CaIn2TiO6 [R3], under 3 GPa pressure / GGA-PBEsol / static dielectric constant: 17.1
KPd2P2 [I4/mmm] / PET-MAD-S 1.6 (machine-learned potential) / lowest optical phonon at the zone centre (negative if imaginary): 61.78 cm⁻¹
MgAg2SiS4 [I-42m] / r²SCAN / lattice constant a: 5.468 Å / lattice constant c: 11.61 Å / density: 3.793 g/cm³ / mean distance to the nearest neighbour: 2.283 Å / shortest distance from S to its first shell of neighbours: 2.139 Å / longest distance from S to its first shell of neighbours: 2.139 Å
Mg2GaSn [I4/mmm] / GGA-PBEsol / phonon-limited resistivity at 300 K: 10.2 μΩ cm
Hf2OSe [P63/mmc] / HSE / calculated band gap: 0.00 eV
Rb2AgInBr4 [P2/m] / RS-DDH / calculated smallest direct gap: 4.502 eV
rock salt vanadium(III) nitride [Fm-3m] / PET-OMat-S (machine-learned potential) / volume: 8.8 Å³/atom; vs observed: volume 8.82 Å³/atom (293 K, diffraction)
Nb4PdAg [Cmmm] / r²SCAN / lowest optical phonon at the zone centre (negative if imaginary): 80.54 cm⁻¹
ordered BeHg2Te0.5Se2.5 [Cm], (001) biaxial strain, ε_∥ = -4.5%, ε_⊥ = 0 / PBE0 / calculated band gap: 1.84 eV
ZnBe4Se2Te3 [I-4m2] / r²SCAN / mean electron effective mass: 0.31 m_e
Ti2MoS5Se [Cm] / SCAN+rVV10 / density of states within about 0.2 eV of the Fermi level: 0.430 states/eV per atom
ordered Mg0.2Cd0.8O [I-4] / HSE / lattice constant a: 7.837 Å / lattice constant c: 4.979 Å / density: 6.017 g/cm³ / mean distance to the nearest neighbour: 2.084 Å / shortest distance from Cd to its first shell of neighbours: 2.191 Å / longest distance from Cd to its first shell of neighbours: 2.203 Å